Relaxed structures from a DFT study of Ga on Si's site in Si3N4 (P63/m); neutral

They can include metastable forms, forms that only their symmetry keeps from distorting, and reference structures, such as a clean host or a free molecule. Many lattices were held, and may come from another functional.

A supercell with the defect (1 Ga, 48 N and 35 Si atoms, net moment 1 μB), relaxed in r2SCAN:
84
Lattice="3.8027 -6.5864 5.8111 -7.6053 0 5.8111 -3.8027 -6.5864 -5.8111" pbc="T T T"
N -2.799 -8.748 -2.175
N -6.239 -6.409 -2.158
N -2.411 -4.6 -2.185
N -1.105 -11.031 -0.85
Si -3.6 -9.277 -0.727
N -5.183 -8.565 -0.72
N -8.991 -6.807 -0.735
N -1.436 -6.767 -0.728
Si -6.211 -5.441 -0.724
Si -1.588 -5.038 -0.73
N -4.802 -4.428 -0.7
N -1.385 -1.961 -0.739
Ga -0.247 -10.565 0.728
N -7.604 -8.78 0.748
N -2.793 -8.764 0.729
N 0.012 -8.651 0.728
Si -6.012 -8.105 0.733
Si -8.984 -7.732 0.729
Si -1.447 -7.684 0.728
N -6.187 -6.384 0.735
N -2.412 -4.595 0.73
Si -4.003 -3.915 0.734
N -3.803 -2.197 0.7
Si -2.214 -1.508 0.721
Si -2.459 -12.037 2.203
Si -5.416 -11.664 2.177
N -3.834 -10.988 2.168
Si -3.6 -9.282 2.184
N -5.186 -8.562 2.19
N -8.985 -6.807 2.199
N -1.441 -6.769 2.185
Si -6.208 -5.434 2.183
Si 1.386 -5.408 2.18
Si -9.166 -5.075 2.176
Si -1.587 -5.041 2.185
N -7.576 -4.392 2.205
N -4.807 -4.417 2.18
N 0.004 -4.374 2.181
Si -7.382 -2.682 2.181
Si 0.206 -2.656 2.177
N -1.383 -1.966 2.176
N -1.102 -11.039 2.305
N -6.228 -11.21 3.635
Si -7.822 -10.527 3.628
Si -0.22 -10.537 3.642
N -2.796 -8.755 3.629
N -0.012 -8.796 3.559
Si -6.002 -8.098 3.646
Si 1.587 -8.105 3.614
Si -9.001 -7.74 3.646
Si -1.4 -7.741 3.622
N -6.186 -6.378 3.641
N 1.351 -6.399 3.602
N -2.43 -4.613 3.634
Si -4.01 -3.912 3.626
N -6.587 -2.167 3.632
N -3.803 -2.206 3.618
Si -2.217 -1.528 3.638
Si -5.177 -1.159 3.628
N -7.604 -8.785 3.722
Si -5.367 -11.666 5.086
N -3.775 -10.98 5.06
Si -3.582 -9.272 5.085
N -5.161 -8.545 5.091
N -1.416 -6.802 5.077
Si -6.216 -5.405 5.078
Si 1.344 -5.446 5.061
Si -1.61 -5.076 5.086
N -7.6 -4.375 5.09
N -4.822 -4.388 5.072
N -0.031 -4.399 5.086
Si -7.397 -2.656 5.082
N -6.117 -11.24 6.538
N -2.779 -8.77 6.537
Si -5.951 -8.041 6.536
Si -1.383 -7.746 6.532
N 1.386 -6.379 6.535
N -6.153 -6.335 6.532
N -2.449 -4.636 6.533
Si -4.015 -3.908 6.527
N -6.595 -2.154 6.537
N -5.162 -8.544 7.984
N -1.413 -6.801 7.983
N -4.819 -4.39 7.973

A supercell with the defect (1 Ga, 120 N and 89 Si atoms, net moment 1 μB), relaxed in r2SCAN:
210
Lattice="0 -13.1728 0 -11.408 -6.5864 0 0 0 -14.5277" pbc="T T T"
N -9.92 -17.819 -13.801
N -6.581 -15.358 -13.801
N -3.803 -15.366 -13.801
N -11.392 -15.233 -13.801
Si -9.753 -14.626 -13.801
Si -5.185 -14.33 -13.801
N -2.417 -12.961 -13.801
N -9.955 -12.917 -13.801
N -6.257 -11.219 -13.801
Ga -0.248 -10.56 -13.801
Si -7.823 -10.487 -13.801
N -7.603 -8.777 -13.801
N -2.786 -8.766 -13.801
N -10.392 -8.744 -13.801
Si -6.012 -8.105 -13.801
Si -8.981 -7.731 -13.801
Si -1.442 -7.685 -13.801
N -6.185 -6.381 -13.801
N -2.419 -4.598 -13.801
Si -4.009 -3.907 -13.801
Si -2.215 -1.506 -13.801
Si -9.171 -18.249 -12.35
N -8.961 -15.124 -12.351
N -3.837 -10.985 -12.351
Si -7.381 -15.857 -12.346
N -5.225 -13.384 -12.348
Si -10.02 -11.989 -12.342
Si -2.459 -12.033 -12.324
Si -5.419 -11.662 -12.35
N -8.626 -10.972 -12.34
Si -3.599 -9.278 -12.346
Si -11.199 -9.241 -12.347
N -5.178 -8.559 -12.348
N -8.991 -6.803 -12.335
N -1.438 -6.768 -12.341
Si -6.209 -5.436 -12.345
Si -1.591 -5.039 -12.344
N -7.578 -4.393 -12.322
N -4.806 -4.42 -12.349
N 0.001 -4.375 -12.346
N -1.38 -1.96 -12.345
N -1.103 -11.031 -12.221
N -0.003 -8.785 -10.962
N -10.02 -17.785 -10.894
N -6.587 -15.347 -10.891
Si -9.809 -14.683 -10.906
Si -5.184 -14.329 -10.893
N -10.002 -12.96 -10.9
N -2.449 -12.991 -10.872
N -6.241 -11.212 -10.89
Si -7.814 -10.492 -10.887
Si -0.217 -10.533 -10.883
N -10.39 -8.757 -10.891
N -7.599 -8.782 -10.881
N -2.797 -8.755 -10.894
Si -6.009 -8.107 -10.894
Si -8.98 -7.745 -10.889
Si -1.4 -7.74 -10.902
N -6.183 -6.385 -10.892
N -2.424 -4.607 -10.888
Si -4.015 -3.917 -10.892
N -3.811 -2.206 -10.895
Si -2.223 -1.527 -10.888
Si -9.194 -18.242 -9.443
Si -7.396 -15.851 -9.443
N -8.985 -15.142 -9.45
N -5.217 -13.381 -9.439
Si -10.026 -12.016 -9.441
Si -2.424 -12.022 -9.438
Si -5.395 -11.657 -9.442
N -8.626 -10.997 -9.438
N -3.803 -10.977 -9.441
N -1.014 -11.005 -9.418
Si -11.199 -9.259 -9.442
Si -3.596 -9.263 -9.44
N -5.179 -8.561 -9.439
N -9.011 -6.794 -9.437
N -1.404 -6.797 -9.447
Si -6.222 -5.435 -9.441
Si -1.588 -5.068 -9.441
N -7.602 -4.394 -9.436
N -4.819 -4.417 -9.44
N 0.001 -4.392 -9.441
N -1.378 -1.976 -9.44
N -10.025 -17.789 -7.987
N -11.406 -15.372 -8.006
N -6.592 -15.347 -7.99
Si -9.814 -14.691 -7.993
Si -5.187 -14.33 -7.989
N -9.998 -12.969 -7.991
N -2.395 -12.97 -7.984
N -6.23 -11.205 -7.989
Si -7.814 -10.501 -7.988
Si -0.202 -10.508 -7.983
N -10.391 -8.763 -7.989
N -7.606 -8.785 -7.986
N -2.786 -8.761 -7.989
Si -6.015 -8.109 -7.989
Si -8.987 -7.744 -7.988
Si -1.383 -7.746 -7.992
N -6.194 -6.385 -7.989
N -2.428 -4.625 -7.989
Si -4.012 -3.916 -7.989
N -3.805 -2.199 -7.989
Si -2.214 -1.521 -7.988
Si -9.19 -18.244 -6.537
Si -7.396 -15.851 -6.537
N -8.984 -15.145 -6.537
N -5.214 -13.381 -6.537
Si -10.025 -12.019 -6.537
Si -2.419 -12.018 -6.537
Si -5.393 -11.656 -6.537
N -8.623 -11.002 -6.537
N -3.801 -10.978 -6.537
N -1.015 -10.997 -6.537
Si -11.2 -9.262 -6.537
Si -3.594 -9.262 -6.537
N -5.178 -8.559 -6.537
N -9.014 -6.795 -6.537
N -1.402 -6.798 -6.537
Si -6.221 -5.435 -6.537
Si -1.59 -5.072 -6.537
N -7.6 -4.394 -6.538
N -4.819 -4.415 -6.537
N 0.001 -4.394 -6.537
N -1.378 -1.976 -6.537
N -10.025 -17.789 -5.088
N -11.406 -15.372 -5.068
N -6.592 -15.348 -5.085
Si -9.814 -14.691 -5.082
Si -5.187 -14.33 -5.085
N -9.998 -12.969 -5.084
N -2.395 -12.97 -5.09
N -6.23 -11.205 -5.086
Si -7.814 -10.501 -5.087
Si -0.202 -10.508 -5.091
N -10.391 -8.763 -5.086
N -7.606 -8.785 -5.088
N -2.786 -8.761 -5.085
Si -6.015 -8.109 -5.086
Si -8.987 -7.744 -5.086
Si -1.383 -7.746 -5.083
N -6.194 -6.385 -5.086
N -2.428 -4.625 -5.086
Si -4.012 -3.916 -5.085
N -3.805 -2.199 -5.085
Si -2.214 -1.521 -5.086
N -1.014 -11.005 -3.657
Si -9.193 -18.242 -3.631
Si -7.396 -15.851 -3.631
N -8.985 -15.142 -3.625
N -5.218 -13.381 -3.635
Si -10.026 -12.016 -3.634
Si -2.424 -12.022 -3.637
Si -5.395 -11.657 -3.632
N -8.626 -10.997 -3.636
N -3.803 -10.977 -3.634
Si -11.199 -9.259 -3.633
Si -3.596 -9.262 -3.634
N -5.179 -8.561 -3.635
N -9.011 -6.794 -3.637
N -1.404 -6.797 -3.628
Si -6.222 -5.435 -3.634
Si -1.589 -5.068 -3.634
N -7.602 -4.394 -3.639
N -4.819 -4.417 -3.634
N 0.001 -4.392 -3.633
N -1.378 -1.975 -3.635
N -10.02 -17.785 -2.18
N -6.587 -15.348 -2.183
Si -9.809 -14.683 -2.169
Si -5.184 -14.329 -2.182
N -10.002 -12.96 -2.174
N -2.449 -12.991 -2.203
N -6.241 -11.212 -2.184
Si -7.814 -10.492 -2.187
Si -0.217 -10.533 -2.191
N -10.39 -8.757 -2.183
N -7.599 -8.782 -2.193
N -2.797 -8.755 -2.18
Si -6.009 -8.107 -2.181
Si -8.98 -7.745 -2.185
Si -1.4 -7.739 -2.172
N -6.183 -6.384 -2.182
N -2.424 -4.607 -2.186
Si -4.015 -3.917 -2.182
N -3.811 -2.206 -2.18
Si -2.223 -1.527 -2.186
N -0.003 -8.785 -2.112
N -1.103 -11.031 -0.854
Si -2.459 -12.033 -0.751
N -7.578 -4.393 -0.753
Si -9.171 -18.249 -0.724
Si -7.381 -15.857 -0.728
N -8.961 -15.124 -0.723
N -5.225 -13.384 -0.727
Si -10.02 -11.989 -0.732
Si -5.419 -11.662 -0.725
N -8.626 -10.972 -0.735
N -3.837 -10.985 -0.723
Si -3.599 -9.278 -0.729
Si -11.199 -9.241 -0.727
N -5.178 -8.558 -0.726
N -8.991 -6.803 -0.739
N -1.438 -6.768 -0.733
Si -6.209 -5.436 -0.729
Si -1.591 -5.039 -0.731
N -4.806 -4.42 -0.725
N 0.001 -4.375 -0.728
N -1.38 -1.96 -0.729

A supercell with the defect (1 Ga, 48 N and 35 Si atoms, net moment 1 μB), relaxed in HSE06:
84
Lattice="3.7991 -6.5802 5.8041 -7.5982 0 5.8041 -3.7991 -6.5802 -5.8041" pbc="T T T"
N -2.795 -8.741 -2.172
N -6.233 -6.406 -2.154
N -2.41 -4.597 -2.182
N -1.107 -11.023 -0.847
Si -3.596 -9.272 -0.727
N -5.177 -8.56 -0.719
N -8.982 -6.8 -0.734
N -1.433 -6.761 -0.726
Si -6.206 -5.438 -0.723
Si -1.587 -5.032 -0.729
N -4.799 -4.424 -0.7
N -1.384 -1.963 -0.738
Ga -0.248 -10.577 0.728
N -7.596 -8.774 0.747
N -2.792 -8.755 0.729
N 0.012 -8.648 0.727
Si -6.007 -8.102 0.732
Si -8.973 -7.726 0.729
Si -1.457 -7.67 0.728
N -6.18 -6.381 0.734
N -2.412 -4.593 0.73
Si -4.002 -3.911 0.733
N -3.799 -2.197 0.7
Si -2.213 -1.511 0.721
Si -2.46 -12.029 2.201
Si -5.413 -11.653 2.176
N -3.832 -10.979 2.167
Si -3.597 -9.276 2.183
N -5.181 -8.557 2.188
N -8.975 -6.802 2.197
N -1.439 -6.763 2.182
Si -6.202 -5.432 2.181
Si 1.384 -5.404 2.18
Si -9.156 -5.071 2.176
Si -1.586 -5.034 2.183
N -7.567 -4.39 2.204
N -4.804 -4.415 2.177
N 0.004 -4.371 2.179
Si -7.371 -2.682 2.179
Si 0.208 -2.655 2.175
N -1.38 -1.966 2.174
N -1.103 -11.031 2.302
N -0.012 -8.79 3.539
N -6.224 -11.201 3.632
Si -7.817 -10.515 3.626
Si -0.222 -10.526 3.637
N -2.792 -8.748 3.625
Si -5.999 -8.095 3.642
Si 1.584 -8.102 3.61
Si -8.988 -7.736 3.643
Si -1.395 -7.735 3.618
N -6.181 -6.375 3.637
N 1.349 -6.396 3.598
N -2.43 -4.61 3.63
Si -4.008 -3.908 3.622
N -6.579 -2.166 3.628
N -3.8 -2.205 3.614
Si -2.215 -1.531 3.634
Si -5.17 -1.158 3.624
N -7.597 -8.779 3.734
Si -5.36 -11.655 5.08
N -3.771 -10.971 5.055
Si -3.574 -9.266 5.079
N -5.153 -8.539 5.086
N -1.413 -6.797 5.071
Si -6.212 -5.401 5.071
Si 1.339 -5.445 5.055
Si -1.609 -5.072 5.081
N -7.594 -4.372 5.085
N -4.818 -4.386 5.067
N -0.032 -4.397 5.08
Si -7.389 -2.655 5.077
N -6.11 -11.23 6.531
N -2.775 -8.762 6.53
Si -5.931 -8.03 6.529
Si -1.379 -7.739 6.525
N 1.384 -6.376 6.527
N -6.146 -6.33 6.525
N -2.448 -4.633 6.526
Si -4.013 -3.905 6.52
N -6.587 -2.152 6.529
N -5.154 -8.538 7.975
N -1.411 -6.794 7.974
N -4.816 -4.387 7.964

A supercell with the defect (1 Ga, 48 N and 35 Si atoms, net moment 1 μB), relaxed in PBEsol:
84
Lattice="3.8129 -6.6042 5.8211 -7.6259 0 5.8211 -3.8129 -6.6042 -5.8211" pbc="T T T"
N -2.795 -8.77 -2.18
N -6.261 -6.438 -2.162
N -2.424 -4.602 -2.187
N -1.114 -11.06 -0.845
Si -3.591 -9.302 -0.726
N -5.188 -8.599 -0.721
N -9.014 -6.813 -0.737
N -1.434 -6.778 -0.73
Si -6.237 -5.467 -0.725
Si -1.599 -5.049 -0.731
N -4.826 -4.449 -0.698
N -1.378 -1.976 -0.736
Ga -0.26 -10.562 0.731
N -7.625 -8.806 0.743
N -2.785 -8.783 0.729
N 0.01 -8.683 0.73
Si -6.021 -8.141 0.734
Si -9.002 -7.743 0.73
Si -1.413 -7.713 0.73
N -6.214 -6.414 0.737
N -2.424 -4.6 0.733
Si -4.026 -3.928 0.737
N -3.813 -2.205 0.711
Si -2.214 -1.524 0.724
Si -2.465 -12.079 2.206
Si -5.435 -11.684 2.182
N -3.842 -11.017 2.171
Si -3.591 -9.304 2.185
N -5.188 -8.595 2.191
N -9.009 -6.812 2.2
N -1.439 -6.78 2.19
Si -6.234 -5.462 2.188
Si 1.384 -5.442 2.183
Si -9.202 -5.075 2.179
Si -1.598 -5.052 2.19
N -7.599 -4.405 2.211
N -4.832 -4.436 2.185
N 0.004 -4.39 2.187
Si -7.396 -2.688 2.184
Si 0.22 -2.667 2.183
N -1.378 -1.982 2.181
N -1.109 -11.069 2.305
N -6.252 -11.231 3.641
Si -7.856 -10.554 3.632
N -2.791 -8.776 3.636
N -0.012 -8.823 3.606
Si 1.594 -8.145 3.623
Si -1.391 -7.753 3.631
N -6.21 -6.41 3.647
N 1.351 -6.43 3.612
N -2.443 -4.616 3.641
Si -4.034 -3.924 3.633
N -6.593 -2.173 3.638
N -3.814 -2.213 3.624
Si -2.216 -1.546 3.645
Si -5.185 -1.152 3.634
Si -0.233 -10.563 3.652
N -7.625 -8.812 3.691
Si -6.014 -8.138 3.65
Si -9.014 -7.752 3.652
Si -5.392 -11.684 5.096
N -3.787 -11.01 5.067
Si -3.584 -9.294 5.092
N -5.171 -8.581 5.099
N -1.416 -6.808 5.089
Si 1.347 -5.472 5.072
Si -6.24 -5.439 5.09
Si -1.618 -5.078 5.096
N -7.621 -4.39 5.1
N -4.847 -4.405 5.082
N -0.028 -4.411 5.097
Si -7.404 -2.667 5.092
N -6.149 -11.256 6.549
N -2.776 -8.793 6.548
Si -5.995 -8.095 6.548
Si -1.381 -7.757 6.544
N -6.175 -6.37 6.544
N 1.386 -6.408 6.547
N -2.462 -4.638 6.546
Si -4.04 -3.921 6.539
N -6.599 -2.162 6.549
N -5.172 -8.58 7.999
N -1.414 -6.808 7.998
N -4.845 -4.41 7.986
